Calculated properties

formula & system & experiment & method & volume [Å³/atom] \\
\hline
pavonite (AgBi$_3$S$_5$) & +1.5% biaxial strain in the (100) plane & unstrained AgBi3S5 (C2/m): volume 24.46 Å³/atom (diffraction) & PET-MAD-S 1.6 (machine-learned potential) & 25.5 \\